Calculated properties

At the GGA-PBE level, TiO<sub>2</sub> in P3<sub>2</sub>21 (remark: without LO-TO splitting) shows a highest phonon wavenumber at q = 0 (without LO–TO splitting) of 953 1/cm. Experiment gives TiO2 (rutile, P42/mnm) a highest zone-centre phonon of 826 cm⁻¹ (Raman).
According to MACE-MPA-0 (machine-learned potential), BaSrSb<sub>4</sub>O<sub>12</sub> in P2/m (uniaxial ε_[100] = +2.25%, ε<sub>⊥</sub> = 0) has an E(ε) − E(0) of 5.097 meV per atom and a σ (uniaxial, tension positive) of 4.560 GPa.